| compound | symmetry | method | result | experiment |
|---|---|---|---|---|
| LuRh6Ge4 | P-6m2 | r²SCAN, from the optical spectrum | ωp,intra 3.18 eV | - |
| Sr5In3 | I4/mcm | r²SCAN+rVV10 | cell volume per atom 39.0 Å^3/atom | volume = 39.25 Å³/atom (diffraction) |
| LiIr2Sb | I4/mmm | r2SCAN | magnetization M 0.00 μ_B/atom | - |
| Cs2ThBr6 | P-3m1 | HSE06 | computed band-gap energy 5.26 eV | - |